We ran PET-OMat-S (machine-learned potential) on hexagonal MgY$_2$Te$_4$ [P-6m2] and found that its volume is 40.8 Å3/atom. We ran DFT-PBEsol on Fe2Co3Pt3 [P-4m2] (+2.4% uniaxial strain along [001], other dimensions held) and found that its near-Fermi-level density of states (DOS, window half-width ≈ 0.2 eV) is 0.861 states/eV per atom, its spin polarisation of the electronic states near the Fermi level is -58.82 % and its largest atomic spin magnetic moment is 3.050 μ_B. When trigonal MgHg$_3$O$_4$ [P3m1] is calculated with BLYP, the volume is 17.5 Å3/atom. When orthorhombic TaWAs$_2$ [Pmm2] (biaxial ε$_∥$ = -3.6%, (100) plane) is calculated with DFT (r2SCAN), the maximum distance from W to its first-shell neighbors is 2.544 angstrom and the lattice strain perpendicular to the (100) planes is 3.707 %. When cubic NaTaO3 [Pm-3m] is calculated with DFT (LDA) (remark: doubtful), the effective mass of electrons is 0.38 m_e. When trigonal Zn$_4$SSe$_3$ [P3m1] is calculated with PET-MAD-S 1.6 (machine-learned potential), the E$_{form}$ is -0.90 eV per atom. We ran DFT (r2SCAN) on cubic LaCoO3 [Pm-3m] (at 2.5 GPa) (remark: doubtful) and found that its magnetic moment per atom is 0.31 Bohr magnetons per atom. Measurements on LaCoO3 (perovskite, pseudocubic) find a saturation moment per atom of 0.7 μB (10 K, per Co, at 25 kOe in plane; epitaxial film, tensile-strained on SrTiO3/Si(100), SQUID magnetometry). We ran rev-vdW-DF2 on orthorhombic CuBiH$_4$ [Cmmm] and found that its electronic density of states at the Fermi level N(E$_F$) is 0.211 states/eV per atom. When trigonal Zn$_2$AsI [P3m1] is calculated with DFT (LDA) (remark: doubtful: it includes the strain energy of another functional's geometry), the E$_{form}$ is -0.25 eV per atom. We ran PBE0@PBE on tetragonal AgAuF$_4$ (silver tetrafluoroaurate) [I4/mcm] (biaxial ε$_∥$ = +1%, (001) plane) and found that its calculated direct band gap is 3.909 eV. When trigonal Ca$_2$AsCl [P3m1] (under biaxial strain of +3% in the (0001) plane, other dimensions fixed) is calculated with HSE06@PBE, the calculated direct band gap is 2.436 eV. When orthorhombic Ta$_2$W$_3$ [Fmmm] is calculated with DFT-PBE, the near-Fermi-level density of states (DOS, window half-width ≈ 0.2 eV) is 0.580 states/eV per atom. When wurtzite ZnS [P63mc] is calculated with DFT-PBE, the polycrystalline shear modulus in the Voigt-Reuss-Hill approximation is 32.49 GPa, the E$_{VRH}$ is 84.31 GPa, the second-order elastic constant C$_{11}$ is 114.5 GPa, the second-order elastic constant C$_{12}$ is 51.09 GPa and the second-order elastic constant C$_{13}$ is 39.20 GPa. Experiment gives it a shear modulus of 33.3 GPa (single crystal), a Young's modulus of 87.3 GPa (single crystal), a C11 of 122 GPa (single crystal, ultrasonic), a C12 of 59 GPa (single crystal, ultrasonic) and a C13 of 46 GPa (single crystal, ultrasonic). We ran PBE+U on hexagonal Sr$_3$MnSb$_2$O$_9$ [P6$_3$/mmc] and found that its E$_{form}$ is -2.52 eV per atom. When ε-bismuth trioxide is calculated with DFT-PBEsol, the E$_{form}$ is -1.23 eV per atom. In experiments on Bi2O3 (P21/c), the formation enthalpy is -138 kcal/mol (298 K). We ran DFT (r2SCAN) on monoclinic Zn$_4$S$_3$Te [Cm] (under biaxial strain of -3% in the (001) plane, other dimensions fixed) and found that its effective mass of electrons is 0.21 m_e. When MoTiAg2O6 [P4/mmm, no. 123] is calculated with DFT (r2SCAN) (remark: doubtful), the near-Fermi-level density of states (DOS, window half-width ≈ 0.2 eV) is 0.137 states/eV per atom. When rhombohedral Li$_2$MgSi$_2$O$_6$ [R-3] (pressurized to 12 GPa) is calculated with DFT-PBE, the effective mass of electrons is 0.53 m_e. We ran rev-vdW-DF2 on rhombohedral ScB$_2$N$_3$ [R-3c] and found that its E$_{form}$ is -1.15 eV per atom. We ran DFT-PBEsol on monoclinic Si$_2$GeN$_4$ [P2$_1$/m] and found that its smallest first-neighbour distance of germanium is 1.818 angstrom and its maximum distance from Ge to its first-shell neighbors is 1.852 angstrom. We ran PET-OMAD-S (machine-learned potential) on tetragonal Al$_4$N$_2$AsSb [P-42m] (remark: without LO-TO splitting) and found that its highest phonon wavenumber at q = 0 (without LO–TO splitting) is 662 cm⁻¹. When hexagonal CoAl (cobalt aluminide) [P6$_3$/mmc] is calculated with DFT (LDA), the near-Fermi-level density of states (DOS, window half-width ≈ 0.2 eV) is 0.925 states/eV per atom, the spin polarisation of the electronic states near the Fermi level is 0.81 % and the largest atomic spin magnetic moment is 0.107 μ_B. We ran HSE06@PBE on monoclinic Al$_4$N$_3$P [Pm] (biaxial ε$_∥$ = +0.5%, (001) plane) and found that its calculated direct band gap is 1.398 eV. We ran DFT (r2SCAN) on rutile iridium dioxide (-1% uniaxial deformation along [110]) and found that its volume is 10.5 Å3/atom. In the lab, unstrained IrO2 (P42/mnm) shows a volume of 10.68 Å³/atom (diffraction). When hcp copper [P6$_3$/mmc] is calculated with DFT-PBE, the near-Fermi-level density of states (DOS, window half-width ≈ 0.2 eV) is 0.325 states/eV per atom. We ran DFT (r2SCAN) on NaGaTe2 [I-42d] (in the unit cell of AgGaTe2) and found that its calculated E$_{gap}$ is 2.46 eV. When HfTiN [Cmmm] (-3% uniaxial strain along [010], other dimensions held) is calculated with PET-OMAD-S (machine-learned potential), the strain energy per atom is 15.48 meV atom⁻¹ and the longitudinal stress in uniaxial tension (+) or compression (−) is -12.59 GPa. When tetragonal Mn$_2$PdZn [P4/mmm] is calculated with PET-OMat-S (machine-learned potential) (remark: not the ground state), the second-order elastic constant C$_{11}$ is 104.3 GPa, the second-order elastic constant C$_{12}$ is 128.7 GPa, the second-order elastic constant C$_{13}$ is 101.7 GPa, the second-order elastic constant C$_{33}$ is 153.7 GPa and the second-order elastic constant C$_{44}$ is 75.51 GPa. We ran WC on YCrGe3 [P63/mmc] and found that its E$_{form}$ is -0.42 eV per atom. We ran DFT-PBE on monoclinic Y$_2$HfTiO$_7$ [Cm] (biaxial ε$_∥$ = -1%, (010) plane) and found that its volume is 15.7 Å3/atom. When cubic Ba$_2$YNbO$_6$ (BYNO) [Fm-3m] (biaxial ε$_∥$ = -2%, (111) plane) is calculated with DFT-PBEsol, the cell length a is 8.349 angstrom, the density is 6.312 g/cm³, the mean NN distance is 2.186 angstrom, the smallest first-neighbour distance of barium is 2.914 angstrom, the maximum distance from Ba to its first-shell neighbors is 3.050 angstrom and the lattice strain perpendicular to the (111) planes is 1.907 %. Experiment gives unstrained Ba2YNbO6 (Fm-3m) a = 8.441 Å (X-ray powder diffraction). Experiment gives unstrained Ba2YNbO6 (Fm-3m) a density of 6.11 g/cm³. We ran DFT-PBE on cubic BaTiO3 [Pm-3m] (at 3 GPa) and found that its polycrystalline shear modulus in the Voigt-Reuss-Hill approximation is 112.4 GPa, its E$_{VRH}$ is 277.8 GPa, its second-order elastic constant C$_{11}$ is 303.5 GPa, its second-order elastic constant C$_{12}$ is 110.9 GPa and its second-order elastic constant C$_{44}$ is 124.6 GPa. Measurements on BaTiO3 (cubic, Pm-3m) at ambient pressure find a Young's modulus of 120 GPa (ceramic, above Tc), a C11 of 214 GPa, a C12 of 140 GPa and a C44 of 108 GPa (single crystal, paraelectric phase). Measurements on BaTiO3 (tetragonal, P4mm) at ambient pressure find a shear modulus of 67 GPa (polycrystal, 293 K, isotropic average from single-crystal data).